Computed values

When cubic elpasolite Cs₂KMnF₆ is calculated with r2SCAN (remark: in the listed cell's axes, as a mean over any domains of the calculated I4/mmm structure), the single-crystal elastic constant C11 is 73.2 GPa, the single-crystal elastic constant C12 is 22.2 GPa, the single-crystal elastic constant C13 is 22.2 GPa, the single-crystal elastic constant C33 is 73.2 GPa, the single-crystal elastic constant C44 is 15.2 GPa and the single-crystal elastic constant C66 is 15.2 GPa.

When CoPS₃ (space group C2/m) is calculated with vdW-DF2 (remark: in its own antiferromagnetic order), the total magnetic moment per atom is 0.00 Bohr magnetons per atom.

We ran PBE0 on α-NbO2 (space group I41/a) and found that its ε_∞ is 6.68. Measurements on NbO2 (I41/a) find an electronic permittivity of 7.2 (low-temperature phase (distorted rutile), in the basal plane, 298 K, IR reflectance oscillator fit).

When K3Cr2P3S12 (space group P21/c) is calculated with r²SCAN0 (remark: it relaxed far from the starting structure), the V/N is 27.3 Å3/atom. As measured, K3Cr2P3S12 (P21/c) has a volume of 25.68 Å³/atom (diffraction).

We ran PBE+D3 on gamma TiAl and found that its rigidity modulus μ of the isotropic aggregate is 75.8 GPa, its aggregate Young's modulus is 189 GPa, its isotropic Poisson's ratio is 0.246, its single-crystal elastic constant C11 is 219 GPa, its single-crystal elastic constant C12 is 61.0 GPa and its single-crystal elastic constant C13 is 94.0 GPa. In experiments on TiAl (γ, P4/mmm), the shear modulus is 75.7 GPa (298 K), the Young's modulus is 175 GPa and the Poisson's ratio is 0.238.

When beta′-Ni₂TiAl is calculated with r2SCAN, the E_form is -0.63 eV/atom.

When thallium tin sulfide (Tl₂SnS₃) (space group C2/m) (at the r2SCAN+rVV10 geometry) is calculated with mTASK, the calculated direct gap E_g^dir is 1.86 eV. In experiments on it, the band gap is 1.44 eV (monoclinic).

We ran PBE on thallium lead iodide (TlPbI₃) (space group Cmcm) and found that its cell length b is 15.493 Å and its unit-cell parameter c is 11.991 Å. In the lab, it shows a = 4.625, b = 14.885, c = 11.857 Å (diffraction, on the paper's own axes).

When intermetallic FeAl (space group Pm3̄m) is calculated with PET-OMat (a learned potential that was trained on PBE), at its own relaxed structure and not DFT's, the V/N is 11.9 Å3/atom. Experiment gives it a volume of 12.32 Å³/atom (diffraction).

When δ-MoN (space group P6₃mc) is calculated with r²SCAN+rVV10, the rigidity modulus μ of the isotropic aggregate is 208 GPa, the aggregate Young's modulus is 525 GPa, the isotropic Poisson's ratio is 0.261, the single-crystal elastic constant C11 is 563 GPa, the single-crystal elastic constant C12 is 254 GPa and the single-crystal elastic constant C13 is 230 GPa. Experimentally, it has a shear modulus of 190 GPa (ultrasonic sound velocities).

When calcium aluminum oxide (Ca₁₂Al₁₄O₃₃) (space group I4̄) is calculated with B3LYP (remark: the highest polar mode's), the zone-center TO phonon frequency is 919 1/cm.

When perovskite RbCoF₃ (geometry: r2SCAN+U) is calculated with G0W0 from r²SCAN (remark: by VASP), the calculated bandgap energy is 5.83 eV.

When potassium gallium tin selenide (KGaSnSe₄) (space group I222) is calculated with r²SCAN+rVV10, the a is 6.434 Å, the cell length b is 8.118 Å and the unit-cell parameter c is 8.126 Å.

We ran HSE06 on ordoñezite (ZnSb₂O₆) (r2SCAN-optimized structure) and found that its calculated bandgap energy is 2.77 eV. Measurements on it find a band gap of 3.35 eV (powder, UV-vis diffuse reflectance).

We ran vdW-DF3-opt2 on B2 ScRh (space group Pm3̄m) and found that its V/N is 16.4 Å3/atom. As measured, it has a volume of 16.45 Å³/atom (diffraction).

We ran HSE06 on Ruddlesden-Popper Sr₂TiO₄ (space group I4/mmm) (remark: the highest of several in any direction) and found that its LO phonon frequency at Γ is 729 1/cm.

When Ba4Ru3O10 (space group Cmce) is calculated with optB88-vdW, the incompressibility is 107 GPa. When it is measured, the bulk modulus is 113.3 GPa (X-ray diffraction to 5.4 GPa).

When seligmannite PbCuAsS₃ is calculated with RPBE (remark: of the electrons alone, at long wavelengths), the n is 2.86 and the Δn is 0.118.

We ran optB86b-vdW on hexagonal HoMnO₃ (space group P6₃cm) (remark: in its own antiferromagnetic order; 4f moments left out) and found that its total magnetic moment per atom is 0.00 Bohr magnetons per atom.

We ran AM05 on sodalite-type Ca₄Al₆WO₁₆ (space group I4̄3m) and found that its V/N is 15.3 Å3/atom. When Ca4Al6WO16 (I-43m) is measured, the volume is 14.85 Å³/atom (diffraction).

We ran rev-vdW-DF2 on cesium thulium zinc telluride (CsTmZnTe₃) (space group Cmcm) (remark: 4f levels left out) and found that its calculated direct gap E_g^dir is 1.29 eV.

When rhodochrosite (MnCO₃) is calculated with B3LYP (remark: in its own antiferromagnetic order), the total magnetic moment per atom is 0.00 Bohr magnetons per atom.

When ilmenite FeTiO₃ is calculated with PBE+D3, under hydrostatic pressure, the incompressibility is 191 GPa. As measured, FeTiO3 (R-3) has a bulk modulus of 177 GPa (high-pressure X-ray diffraction).

We ran LDA on corundum-type V₂O₃ and found that its single-crystal elastic constant C33 is 448 GPa, its single-crystal elastic constant C44 is 152 GPa and its single-crystal elastic constant C66 is 96.9 GPa. Measurements on it find a C33 of 332 GPa (trigonal, single crystal, 293 K, ultrasonic) and a C44 of 80 GPa (trigonal, single crystal, 293 K, ultrasonic).

When cubic NaClO₃ is calculated with BEEF-vdW, the single-crystal elastic constant C33 is 48.4 GPa, the single-crystal elastic constant C44 is 12.2 GPa and the single-crystal elastic constant C66 is 12.2 GPa. In experiments on it, the C44 is 11.6 GPa (cubic, single crystal, 298 K).

When D022 NbAl₃ (space group I4/mmm) is calculated with PET-OMATPES (a learned potential that was trained on r²SCAN), at its own relaxed structure and not DFT's, the E_form is -0.48 eV/atom.

When Pt is calculated with r²SCAN+rVV10, the rigidity modulus μ of the isotropic aggregate is 55.2 GPa, the aggregate Young's modulus is 156 GPa, the isotropic Poisson's ratio is 0.409, the single-crystal elastic constant C11 is 348 GPa, the single-crystal elastic constant C12 is 255 GPa and the single-crystal elastic constant C13 is 255 GPa. In experiments on it, the shear modulus is 61 GPa (polycrystal, 291 K, pure, cast), the Young's modulus is 173 GPa (fcc), the Poisson's ratio is 0.39, the C11 is 346 GPa (single crystal) and the C12 is 250.7 GPa (cubic, single crystal).

We ran PBE0 on nickel boride (Ni₃B) (space group Pnma) and found that its a is 5.067 Å, its cell length b is 6.604 Å and its unit-cell parameter c is 4.356 Å. Measurements on it find a = 5.222, b = 6.617, c = 4.392 Å (293 K, diffraction, on the paper's own axes).

We ran LDA on AlB2-type VB₂ and found that its rigidity modulus μ of the isotropic aggregate is 268 GPa, its aggregate Young's modulus is 627 GPa, its isotropic Poisson's ratio is 0.169, its single-crystal elastic constant C11 is 743 GPa, its single-crystal elastic constant C12 is 134 GPa and its single-crystal elastic constant C13 is 144 GPa. In experiments on it, the Young's modulus is 510 GPa.

We ran revPBE on rocksalt ZrC (space group Fm3̄m) and found that its rigidity modulus μ of the isotropic aggregate is 158 GPa, its aggregate Young's modulus is 382 GPa, its isotropic Poisson's ratio is 0.205, its single-crystal elastic constant C11 is 444 GPa, its single-crystal elastic constant C12 is 102 GPa and its single-crystal elastic constant C13 is 102 GPa. As measured, ZrC (Fm-3m) has a shear modulus of 170 GPa (single crystal), a Young's modulus of 400 GPa (ceramic, typical value), a Poisson's ratio of 0.196 (cubic, 293 K, polycrystal average from single-crystal data), a C11 of 472 GPa (rock salt, single crystal) and a C12 of 98.7 GPa (cubic, single crystal, 298 K).

We ran r²SCAN0 on cobalt iron oxide (CoFe₂O₄) (space group Imma) and found that its calculated bandgap energy is 3.42 eV.

We ran r²SCAN+rVV10 on L12 CrPt₃ and found that its m_spin(Cr) is 3.04 μB and its m_spin(Pt) is 0.06 μB. In experiments on it, the ordered moment is 2.22 μB (for Cr, 300 K, ordered alloy) and the ordered moment is 0.27 μB (Cu3Au (L1_2) type, for Pt, 298 K, antiparallel to Cr moment, neutron diffraction).